First-principles data

Task: estimate the r²SCAN+U result for NaCaFe2Si4O12 (#1).
Answer: energy above hull 1 meV/atom and density 3.61 g/cm³

Task: estimate the r²SCAN+U result for Li2CaMnCl6 (#146).
Answer: site moments (Mn) 4.51 μB

Q: What does r2SCAN give for Cs2RbMgH5 (#71)?
A: The distance to the next valence band is 0.32 eV.

Q: What does r²SCAN+rVV10 give for Ba2Pd2Bi (Immm)?
A: The nearest neighbours (Pd–Pd) is 2.76 Å, the nearest neighbours (Pd–Bi) is 2.95 Å and the nearest neighbours (Ba–Pd) is 3.28 Å.

Task: estimate the r²SCAN+rVV10 result for Ac6MgGe2S14 (#143).
Answer: electrons per atom (filled shells, Ac 6d) 1.8, electrons per atom (filled shells, Ac 5f) 0.5, band centre from the valence band top (filled shells, Ac 5f) -2.51 eV, electrons per atom (filled shells, Ge 4s) 1.2, band centre from the valence band top (filled shells, Ge 4s) -9.87 eV and electrons per atom (filled shells, Ge 4p) 2.2

Q: What does HSE06 give for Tl2PaPuS4 (#10)?
A: The calculated least direct gap is 0.37 eV.

Q: What does r²SCAN+rVV10 give for C6H4Ag2N4 (#14)?
A: The volume is 10.8 Å³/atom.
Experiment gives it a volume of 11.56 Å³/atom (298 K, diffraction).

Task: estimate the r2SCAN result for Y2Pd3 (#64).
Answer: states at the Fermi level per eV per atom of its element (Y 4d) 0.67 and states at the Fermi level per eV per atom of its element (Pd 4d) 0.16

Task: estimate the r²SCAN+U result for CuNiPtO4 (Imma).
Answer: nearest neighbours (Cu–O) 1.91 Å, nearest neighbours (Pt–O) 2.01 Å and nearest neighbours (Ni–O) 2.05 Å

Task: estimate the r2SCAN result for Cu2GaAl2 (Pmmn).
Answer: interband ε2 (3 eV) 24 and interband ε2 (5 eV) 5.3

Q: What does r2SCAN give for barium dodecahydro-closo-dodecaborate (BaB12H12) (#159)?
A: The gap slope with pressure is 70.9 meV/GPa, the calculated gap slope with log volume is -1.29 eV, the calculated least direct gap slope with log volume is -1.34 eV and the hydrostatic bulk modulus is 18.2 GPa.

Task: estimate the r²SCAN+rVV10 result for RbPdPSe4 (#140).
Answer: volume 31.9 Å³/atom

Q: What does r²SCAN+rVV10 give for La6AsP2S3 (#12)?
A: The reflectance (450 nm) is 28 %, the reflectance (550 nm) is 23 %, the reflectance (633 nm) is 14 % and the reflectance (650 nm) is 12 %.

Q: What does r²SCAN+SOC give for yttrium oxysulfate (Y2O2(SO4)) (#15)?
A: The valence spin splitting is 0.00 meV, the valence spin splitting coefficient α is 0.00 eV Å, the conduction spin splitting is 0.00 meV and the conduction spin splitting coefficient α is 0.00 eV Å.

Q: What does r²SCAN+rVV10 give for TeSe2 (#5)?
A: The electron density of states mass is 0.25 m_e, the effective density of conduction states at 300 K is 3.2e+18 per cm³, the distance to the next conduction band is 1.56 eV, the hole mass is 0.31 m_e, the hole density of states mass is 1.9 m_e and the effective density of valence states at 300 K is 6.4e+19 per cm³.

Task: estimate the r2SCAN result for Pd5PtCu4 (P4/mmm).
Answer: shear modulus 49.7 GPa, Young's modulus 137 GPa, Poisson ratio 0.38, density 12 g/cm³, hydrostatic bulk modulus 184 GPa and universal anisotropy index 3.7